According to r2SCAN meta-GGA, intermetallic LaPd (P2₁/m, #11) has an average volume per atom of 25.6 Å³/atom. According to PBEsol+D3(BJ), the intermetallic Mg₂Zn₃Al₂(010) surface (C2/m, #12) (thickness t = 10.2 Å) has an electronic DOS in a window of about ±0.2 eV centered on the Fermi energy of 0.438 states/eV per atom. According to HSE06 hybrid DFT, Cu2CdSiSe2Te2 (Fmm2) has a theoretical width of the largest electronic gap close to E_F of 1.190 eV and a theoretical highest occupied to lowest unoccupied eigenvalue gap of 1.190 eV. At the GGA-PBEsol level, a substitutional phosphorus impurity at the sulfur site (next to 2 Cd and 2 Mg) in Mg₃Cd₃S₂Te₄ (P1, #1) (1 out of 6) shows a substitution energy of 2.41 eV. At the N12-SX level, the (10-10) surface of RbTlI2 (R-3m) (8.7 Å film) shows a CBM depth below vacuum of 2.28 eV. At the BLYP level, a thin film exposing the (11-20) face of SrGeF (slab thickness of about 8 Å, indexed in the ordered cell, Ge atoms nearest the surface replaced with Pb) shows a CBM depth below vacuum of 2.48 eV. According to LDA+U, the Ti₂GeO₆(001) surface (P4₂/mnm, #136) (thickness t = 13.2 Å) has a theoretical band gap E_g of 1.55 eV. According to r2SCAN meta-GGA, a substitutional copper impurity at the indium site in corundum-type indium oxide (1 out of 12) has a substitution energy of 3.84 eV. According to GGA-PBEsol, BaCaSc8Ga10 (I4/mmm) has a formation energy from the elements of -0.56 eV atom⁻¹. According to r2SCAN meta-GGA, Ga substituting for In in Ir3InAl2 (P4/mmm) (1 in 4) has an electronic DOS in a window of about ±0.4 eV centered on the Fermi energy of 0.229 states/eV per atom. According to MACE-MPA-0 (machine-learned potential), the ordered Mg₁.₅Zn₄.₅Al(010) surface (Immm, #71) (thickness t = 9.5 Å) has a surface energy σ of 0.78 J m-2. According to r2SCAN meta-GGA, a substitutional gold impurity at the copper site in intermetallic La₃Cu₄Al₄ (I-42m, #121) (1 out of 12) has an electronic DOS in a window of about ±0.4 eV centered on the Fermi energy of 0.524 states/eV per atom. According to r2SCAN meta-GGA, the (010) surface of Cs2Li3Br5 (C2/m) (8.7 Å film) has a CBM depth below vacuum of 1.32 eV. According to r2SCAN meta-GGA, a (010)-oriented surface of nickel silver selenide (NiAgSe₃) (C2/m, #12) (thickness t = 5.8 Å) has a surface energy σ of 0.59 J m-2. At the r²SCAN+SOC level, CaCuSb (P63/mmc) shows a formation energy from the elements of -0.79 eV atom⁻¹. Experimentally, undoped Na2ZnGe2Se6 (tetragonal) has a band gap of 2.36 eV. At the r2SCAN meta-GGA level, a substitutional indium impurity at the zinc site in Na₂ZnGe₂Se₆ (Fmmm, #69) (1 out of 4) shows a theoretical width of the largest electronic gap close to E_F of 1.483 eV and a theoretical highest occupied to lowest unoccupied eigenvalue gap of 0.000 eV. At the r2SCAN meta-GGA level, the intermetallic Co₃Pt₄Cu(110) surface (P4/mmm, #123) (thickness t = 5.7 Å) shows a theoretical band gap E_g of 0.00 eV. According to r²SCAN+D3(BJ), the (010) surface of Cs5H4Br (C2/m) (9.1 Å film) has a surface energy σ of 0.24 J m-2. At the HSE06 hybrid DFT level, the (110) surface of LaYGa2 (P4/mmm) (15.3 Å film) shows a work function φ of 3.23 eV. At the r²SCAN+D3(BJ) level, a sheet of Hf2TiTe6 (R-3) (2 layers) shows a cleaving energy of 0.39 J m-2. Experiment gives undoped PbSe0.5Te0.5 (alloy, Fm-3m) a band gap of 0.3 eV (300 K, optical gap). At the HSE06 hybrid DFT level, Bi substituting for Se in Pb2SeTe (Pmm2) (1 in 8) shows a theoretical width of the largest electronic gap close to E_F of 0.548 eV and a theoretical highest occupied to lowest unoccupied eigenvalue gap of 0.000 eV. According to PET-OMAD-S (machine-learned potential), Hf substituting for Zr in Zr2TiSn (P4/mmm) (1 in 16) has a substitution energy of 0.19 eV. According to HSE12s, a sheet of Hf2VS3Se3 (Cm) (1 layer) has a largest atomic spin magnetic moment of 1.831 μ_B. At the HSE06 hybrid DFT level, the (100) surface of Pd4Au3Al (I4/mmm) (10.2 Å film) shows an electronic DOS in a window of about ±0.2 eV centered on the Fermi energy of 0.202 states/eV per atom. At the HISS level, HfSnGe2O8 (Imm2) shows a theoretical minimum direct band gap of 4.637 eV. At the r2SCAN meta-GGA level, the (100) surface of Sr2TiO3F2 (P4/nmm) (7.5 Å film) shows a surface energy σ of 0.66 J m-2. At the PBEsol+SOC level, a (001) film of Ta2Rh2In (about 8 Å thick (on the ordered crystal's own axes), with V for the outermost Ta) shows a magnetic moment of 0.89 Bohr magnetons per atom. According to r2SCAN meta-GGA, a neutral Ge vacancy in Si4C3Ge (Pmn21) (32-atom cell) has a mean outward relaxation of the nearest neighbours around the defect of -0.230 Å and a max. displacement of host atoms of 0.341 Å. According to GGA-PBEsol, Ba₆Zn₆Ge₃Sn₂Si (P-62m, #189) has an electronic DOS in a window of about ±0.4 eV centered on the Fermi energy of 0.417 states/eV per atom and a mixing energy relative to Ba₂Zn₂GeSn and Ba₂Zn₂GeSi in the P-6m2 structure of -3.158 meV per atom. According to GGA-PBEsol, a substitutional hafnium impurity at the calcium site in calcium yttrium selenide (Ca₆YSe₈) (I4/mmm, #139) (1 out of 12) has a substitution energy of -0.84 eV. At the r²SCAN+rVV10 level, Sc3Zr5N8 (R-3m) shows an electronic DOS in a window of about ±0.4 eV centered on the Fermi energy of 0.263 states/eV per atom. According to GGA-PBEsol, a substitutional nickel impurity at the vanadium site (next to 3 C and 3 N) in Zr₄V₂C₃N₃ (P3m1, #156) (1 out of 6) has an electronic DOS in a window of about ±0.4 eV centered on the Fermi energy of 0.378 states/eV per atom, a net magnetic moment of the simulation cell (spin only) of 0.000 μ_B and a largest atomic spin magnetic moment of 0.000 μ_B.